| formula | space group | system | functional | remark | result | lab value |
|---|---|---|---|---|---|---|
| α-CdP2 | - | -1.5% strain applied along the [010] axis | HLE16 | - | mean electronic relative permittivity 7.169; long-wavelength refractive index (mean over directions) 2.678 | unstrained CdP2 (P43212): refractive index = 3.422 (single crystal, at 632.8 nm, in the basal plane, 293 K); unstrained CdP2 (tetragonal): electronic permittivity = 7.7 (single crystal, along c, 300 K, infrared reflectivity oscillator fit) |
| Mo2P3 | #187 | - | GW (G0W0@PBEsol) | - | density of states within about 0.2 eV of the Fermi level 0.219 states/eV per atom | - |
| Pd2Si | #71 | - | r2SCAN+D3(BJ) | - | energy of formation -0.5 eV per atom | Pd2Si (P-62m): formation enthalpy = -240 kJ/mol (298 K) |
| TiRhNi2 | I4/mmm | - | r²SCAN | - | volume 12 Å³ per atom | - |
| CsBiTe2 | #160 | - | vdW-DF-C09 | - | theoretical smallest direct gap 1.236 eV | - |
| RuAlCl6 | #166 | +1% strain applied along the [0001] axis | r²SCAN | not the ground state | net moment 0.0 μB per atom | - |
| HfFePt2 | #123 | - | rev-vdW-DF2 | - | density of states within about 0.4 eV of the Fermi level 0.619 states/eV per atom; spin polarisation near the Fermi level -83.30 %; largest spin moment on one atom 2.089 μB | - |
| YLu3Zn2In2 | #107 | - | rVV10 | doubtful: it includes the strain energy of another functional's geometry | energy of mixing from Y2ZnIn and Lu2ZnIn in the P4/mmm structure 1.021 meV/atom | - |
| MgP2O6 | #12 | - | optB88-vdW | - | energy of formation -2.4 eV per atom | - |
| Y6C3Se2S | #12 | pressure: 3 GPa | MACE-MPA-0 (machine-learned potential) | - | volume 19 Å³ per atom | - |
| CdSrMgMoO6 | #216 | - | PET-MAD-S 1.6 (machine-learned potential) | - | volume 12 Å³ per atom | - |
| Ba2IrCu | #160 | pressure: 2 GPa | LDA | doubtful: the average over energy may be far from the value at the Fermi level itself, and can even change the other way | density of states within about 0.2 eV of the Fermi level 0.405 states/eV per atom | - |